When Pt3Er (Pm-3m) is measured, a = 4.05 Å (ordered Cu3Au type). We ran revPBE on L12 Pt3Er and found that its lattice constant a is 4.120 Å.

We ran r²SCAN on BeI2 (I41/acd) and found that its calculated least direct gap is 4.62 eV.

Measurements on Pd2In3 (P-3m1) find a formation enthalpy of -285 kJ/mol (300 K, high-temperature direct drop calorimetry). When intermetallic Pd2In3 (P-3m1) is calculated with r²SCAN, the formation energy is -0.56 eV per atom.

In experiments on MnRbF3 (Pm-3m), the refractive index is 1.483 (powder, at 589 nm, grain immersion). When perovskite MnRbF3 is calculated with PBEsol+U (remark: of the electrons alone, at long wavelengths, on the crystal relaxed again in that, with a U of 3.9 eV on Mn), the refractive index is 1.56 and the birefringence is 0.000.

As measured, Ba4Ag3Ge20 (Pm-3n) has a = 10.847 Å (clathrate type I, 298 K). We ran HSEsol on the barium silver germanide Ba4Ag3Ge20 (Pm-3n) and found that its lattice constant a is 10.769 Å.

Measurements on MnMoO4 (monoclinic, C2/m) find a formation enthalpy of -1191.6 kJ/mol (298 K). We ran HSE on wolframite-type MnMoO4 (P2/c) and found that its formation energy is -2.00 eV per atom.

Measurements on MnSi (P213) find an ordered moment of 0.4 μB (B20, for Mn, approximate, low-temperature helical phase). We ran r2SCAN0 on B20 MnSi (P213) and found that its spin moment of Mn is 3.79 μB.

We ran r²SCAN on K2CrO4 (Pnma) (remark: the highest polar mode's) and found that its TO phonon at Γ is 978 cm⁻¹.